DFT results

In the lab, unstrained CaSnO3 (R-3) shows a volume of 13.29 Å³/atom (diffraction). With r2SCAN, we obtain for ilmenite-type CaSnO<sub>3</sub> (-1% [11-20] uniaxial strain) a volume of 13.3 Å³ per atom.
Calculations on SrIrCuZn (R3m) (-1% uniaxial strain along [1-100]) with PBEsol yield a volume of 20.7 Å³ per atom.
Calculations on Si<sub>2</sub>C<sub>3</sub> (#12) with PBEsol yield a volume of 9.8 Å³ per atom.
With PBEsol, we obtain for YZr<sub>3</sub>N<sub>4</sub> (#65) a volume of 12.3 Å³ per atom.